Crystal	Space group	Case	Theory	Remark	Result	experiment
CaCdAsI	Pmm2	-	PBE+SOC	-	CBM effective mass 0.22 m₀	-
L12 Ni3Fe	Pm-3m	+2.4% (110) biaxial strain	GGA-PBE	-	net magnetization 1.20 μB/atom	unstrained Ni3Fe (Cu3Au type, Pm-3m): saturation moment per atom 1.2 μB (0 K, ordered state)
Pb3ZrPtS7	I4mm	-	GGA-PBE	-	volume 25.0 Å³/atom	-
VNbTe5	Amm2	-	GGA-PBEsol	-	electronic DOS in a window of about ±0.2 eV centered on the Fermi energy 0.535 states/eV per atom; spin polarization near the Fermi level 37.43 %; largest local magnetic moment (spin contribution) 1.793 Bohr magnetons	-
Fe3Pd5	Pm	-	GGA-PBEsol	-	theoretical density 10.67 g/cm³; nearest-neighbor distance averaged over all atoms 2.573 Å; a 4.641 Å; lattice constant b 2.705 Å; unit cell dimension c 8.848 Å; β angle of the conventional unit cell 101.5 °	-
zinc tin trioxide (ZnSnO3)	R3c	+2% (0001) biaxial strain	GGA-PBE	doubtful	hole eff. mass (directional harmonic avg.) 2.762 m₀	-
RuCuAl4	P4/mmm	-	GGA-PBEsol	-	volume 16.3 Å³/atom	-
metallic silver (Ag)	-	-	rev-vdW-DF2	-	volume 17.5 Å³/atom	volume 17.06 Å³/atom (diffraction)
BaSrZr2O6	Amm2	-	HSE06 hybrid DFT	-	calculated smallest direct gap 5.178 eV	-
2H-SiGe	-	+2.4% axial strain in the [11-20] direction	PET-OMAD-S (machine-learned potential)	-	lowest ω_opt(Γ) (< 0 if imaginary) 67.86 cm^-1	-
Ba2ScTaO6	P4/mmm	+1% axial strain in the [100] direction	GGA-PBEsol	-	lowest ω_opt(Γ) (< 0 if imaginary) -115.5 cm^-1	-
Fe2Bi2Pb4O13	Imm2	-	r2SCAN meta-GGA	-	largest local magnetic moment (spin contribution) 3.560 Bohr magnetons	-